* V3Mo4 in I4/mmm: DFT-PBEsol volume 14.2 Å³ per atom
* LaCuO3 in R-3c, +1% uniaxial strain along [11-20]: DFT-r2SCAN volume 11.5 Å³ per atom; vs lab value: unstrained LaCuO3 (R-3c): volume = 11.54 Å³/atom (diffraction)
* InTe2 in P-3m1: DFT (LDA) volume 28.6 Å³ per atom
* Al5Ru2Ti in Pmmm, orthorhombic: HSE12s volume 14.1 Å³ per atom